GeSiO4 (P321), +1% uniaxial strain along [0001] | PET-MAD-S 1.6+D3(BJ) (machine-learned potential) | V/N 16.3 Å³/atom
HfCoNiSi2 (I-4m2) | PET-OMat-S (machine-learned potential) | Hill shear modulus 81.69 GPa | isotropic Young's modulus in the Voigt–Reuss–Hill (VRH) scheme 212.7 GPa | C11 253.1 GPa | C12 125.1 GPa | C13 145.9 GPa | C33 276.3 GPa
TiTa2 (Fd-3m) | r²SCAN (remark: doubtful; without LO-TO splitting) | maximum zone-center phonon frequency (no LO-TO splitting) 245 cm-1
Ti2CO2 (I-4m2), P = 4 GPa | MACE-MPA-0 (machine-learned potential) (remark: doubtful: it relaxed to a cell whose proportions differ from the given one's by over 8%; without LO-TO splitting) | maximum zone-center phonon frequency (no LO-TO splitting) 602 cm-1
TiNiSi4 (R-3m), uniaxial ε_[11-20] = +1%, ε⊥ = 0 | r²SCAN | density of electronic states g(E) within roughly 0.2 eV on either side of the Fermi level 0.317 states/eV per atom
MgBrI (P3m1), -1.6% axial strain in the [11-20] direction | PET-MAD-S 1.6+D3(BJ) (machine-learned potential) | lowest Γ-point phonon frequency excluding acoustic modes (imaginary reported as negative) 80.06 cm-1
ordered Ge0.25Si0.75 (P21/m) | WC | V/N 20.7 Å³/atom
HfZr2N3 (P-3m1) | PET-MAD-S 1.6 (machine-learned potential) (remark: without LO-TO splitting) | maximum zone-center phonon frequency (no LO-TO splitting) 501 cm-1
TaVNb2S8, 2D sheet, under an in-plane biaxial strain of -2.4% | WC (remark: doubtful) | spin polarization ratio near the Fermi energy 20.18 %
ordered Ta0.2Nb0.8C (P-6m2), lattice parameters set to TaNb4N5 values | GGA-PBEsol | density of electronic states g(E) within roughly 0.2 eV on either side of the Fermi level 0.737 states/eV per atom
Cr4ZnSiC2 (P-6m2) | LDA | density of electronic states g(E) within roughly 0.2 eV on either side of the Fermi level 0.689 states/eV per atom
1T-TiSe2 (P-3m1), (0001) in-plane biaxial strain of -2.4% | LDA | V/N 19.5 Å³/atom [expt.: unstrained TiSe2 (P-3m1): volume = 21.60 Å³/atom (diffraction)]
ordered GaP0.625As0.375 (Pm), (100) in-plane biaxial strain of +1% | HSE06@PBE | calculated energy band gap 1.61 eV
Fe5Pt2Ni4Ag (Pmm2) | LDA (VWN) | density of electronic states g(E) within roughly 0.4 eV on either side of the Fermi level 0.934 states/eV per atom | spin polarization ratio near the Fermi energy -40.45 % | max. atomic spin moment ms 2.760 μ_B
CdBi2Te4, 2D sheet, lattice parameters set to MnBi2Te4 values | r²SCAN | average nearest-neighbour interatomic distance 3.035 Å | vertical height h between the lowest and highest atoms 11.10 Å | average Cd-site bond length (6 nearest neighbors) 3.026 Å
WMnCo2P2 (Pmn21), +3% biaxial strain in the (100) plane | GGA-PBEsol | cell parameter a 3.421 Å | unit cell dimension b 5.973 Å | c-axis lattice parameter 6.864 Å | density 9.910 g/cm³ | average nearest-neighbour interatomic distance 2.295 Å | shortest Co nearest-neighbour distance 2.205 Å